Calculated properties

- monoclinic gallium orthotantalate(001) surface [C2/m], thickness t = 12.8 Å: HSE06 hybrid DFT theoretical energy band gap 5.2 eV; vs measured: bulk GaTaO4 (P2/c): band gap 4.61 eV (powder, diffuse reflectance)
- tetragonal Fe₃Mn₂Ni₃ [P4mm]: MEAM (force field) atomic volume 12 Å^3/atom
- KBaCoH6 [F-43m], neutral H interstitial, 36-atom cell, from the pure elements: r2SCAN+rVV10 ΔEf 1.4 eV
- cubic MoNb(110) surface [Pm-3m], thickness t = 6.8 Å: r2SCAN meta-GGA ⟨dNN⟩ 2.749 Å, extent of the slab's atomic coordinates along the surface normal 4.472 Å, minimum interatomic distance 2.742 Å
- rhombohedral C₂HfN₂Ti₃ [R3m]: HSE06 hybrid DFT theoretical energy band gap 0.0 eV
- monoclinic InO₄W(010) surface [P2₁/c], thickness t = 7.2 Å: HSE06 hybrid DFT DOS near EF (about ±0.2 eV) 0.293 states/eV per atom
- orthorhombic AgAu₃C₈K₄ [Fmmm]: r2SCAN meta-GGA atomic volume 25 Å^3/atom
- YRh4Ge2 [P42/mnm]: GGA-PBEsol DOS near EF (about ±0.4 eV) 0.676 states/eV per atom, G_VRH 65.44 GPa, Young's modulus E in the Hill approximation 176.4 GPa, elastic stiffness constant C11 233.5 GPa, elastic stiffness constant C12 183.9 GPa, elastic stiffness constant C13 149.7 GPa
- monoclinic RbS₅Tl [Cm], neutral thallium monovacancy (VTl), supercell of 28 atoms: mBEEF total magnetic moment per cell 1 μ_B, largest local spin magnetic moment μ_spin 0.191 μ_B
- monoclinic AgAl₅Ga₂ [C2/m], platinum replacing silver (PtAg), sublattice concentration 1/4: GGA-PBEsol DOS near EF (about ±0.4 eV) 0.354 states/eV per atom
- tetragonal Ir₉PtW₂ [P4/mmm], neutral tungsten antisite on the iridium site (WIr) (site 3 of 4), vs. pure elements, 48 atoms/cell: r2SCAN meta-GGA ΔEf 0.5 eV
- Ba5Sr3Ca2Zn2 [Imm2]: MS-B86bl (remark: doubtful: it includes the strain energy of another functional's geometry) formation enthalpy 0.0 eV atom⁻¹